| compound | space group | system | functional | remark | result | lab value |
|---|---|---|---|---|---|---|
| Au3Ni3Sn2 | P-6m2 | - | AM05 | - | theoretical band gap 0.00 eV | - |
| SnSb2Te4 | - | two-dimensional structure, +6% uniaxial strain in its plane, at right angles to a shortest lattice vector | PBE0@PBE | - | theoretical band gap 0.89 eV | - |
| CaCdCl4 | - | two-dimensional structure | DFT (PBE) | - | ionization potential 8.06 eV | - |
| Ni3Cu4 | C2/m | +1% uniaxial strain along [010] | DFT (PBE) | - | total magnetic moment per atom 0.04 Bohr magnetons per atom | - |
| CuPt-ordered Ga2PAs | R3m | +2% biaxial strain in the (0001) plane, other dimensions held | GW (G0W0@PBE) | - | theoretical band gap 1.47 eV | unstrained GaP0.5As0.5 (alloy, F-43m): band gap 2.05 eV |
| Zr2Ni8AgGa | R3m | - | DFT (PBEsol) | - | density of states within about 0.4 eV of the Fermi energy 0.775 states/eV per atom | - |
| HoOs2Ge2 | I4/mmm | - | DFT (PBEsol) | - | formation energy -0.36 eV/atom | - |
| TaWS2Se2 | P3m1 | -0.5% biaxial strain in the (0001) plane | DFT (LDA) | - | density of states within about 0.4 eV of the Fermi energy 0.343 states/eV per atom | - |
| LuBiAl2O6 | P4/mmm | - | DFT (r2SCAN) | - | mass per unit volume 8.695 g cm⁻³; mean nearest-neighbour (NN) spacing 2.004 angstrom; length of lattice vector a 5.247 angstrom; c 3.704 angstrom; avg. NN distance at the Lu site (12 neighbors) 2.601 angstrom | - |
| B13N2 | R-3m | at 4 GPa | DFT (r2SCAN) | - | length of lattice vector a 5.454 angstrom; c 12.32 angstrom; mass per unit volume 2.646 g cm⁻³; mean nearest-neighbour (NN) spacing 1.589 angstrom; min. N–1NN distance 1.414 angstrom; longest N bond length in the first coordination shell 1.560 angstrom | B13N2 (R-3m) at ambient pressure: a = 5.458, c = 12.253 Å (298 K, X-ray powder diffraction), density 2.666 g/cm³ |
| scandium nitride | Fm-3m | on the lattice of NbN | PET-MAD-S 1.6 (machine-learned potential) | without LO-TO splitting | highest-frequency Γ mode without LO–TO splitting 401 cm-1 | ScN (Fm-3m): highest zone-centre phonon 340.7 cm⁻¹ (film, spectroscopic ellipsometry) |
| BaAl4 | I4/mmm | +3% biaxial strain in the (001) plane | DFT (PBEsol) | - | atomic volume 23.9 Å³/atom | - |
| InGaS2 | P63mc | - | PBE+D3 | - | lowest zone-center optical phonon frequency (negative if imaginary) 18.07 cm-1 | - |
| sodium iron arsenide | P4/nmm | +2% uniaxial strain along [001] | WC | doubtful | lowest zone-center optical phonon frequency (negative if imaginary) 136.3 cm-1 | - |
| TiHfO4 | Cmmm | on the lattice of GeHfO4 | GW (G0W0@PBEsol) | - | theoretical smallest valence-to-conduction band gap at the same k-point 3.994 eV | - |
| Ga8P3As2Sb3 | Pm | +2.4% biaxial strain in the (100) plane | SevenNet-0 (machine-learned potential) | - | atomic volume 25.2 Å³/atom | - |
| SrAl2SnO6 | I-42m | at 6 GPa | rigid-ion Morse (force field) | - | atomic volume 10.1 Å³/atom | - |
| ThIrIn | P-62m | - | DFT (PBEsol) | without LO-TO splitting | highest-frequency Γ mode without LO–TO splitting 177 cm-1 | - |
| Ba10InAl10Pb | Pmm2 | - | DFT (r2SCAN) | - | density of states within about 0.4 eV of the Fermi energy 0.501 states/eV per atom | - |
| silver plumbite | C2/c | - | MACE-MPA-0 (machine-learned potential) | - | formation energy -0.65 eV/atom | - |
| Y2Sc2Al3N7 | R-3m | - | DFT (PBE) | - | atomic volume 11.1 Å³/atom | - |
| MoWN2 | P-3m1 | -2.4% uniaxial strain along [0001] | PET-OMAD-S (machine-learned potential) | - | atomic volume 9.8 Å³/atom | - |
| berthierite (FeSb2S4) | Pnma | +2.4% biaxial strain in the (001) plane, other dimensions held | DFT (PBEsol) | - | E_strain 10.53 meV/atom; avg. in-plane stress (+ = tension) 3.575 GPa | - |
| MoMnB8 | P2/m | - | DFT (PBEsol) | - | formation energy -0.24 eV/atom | - |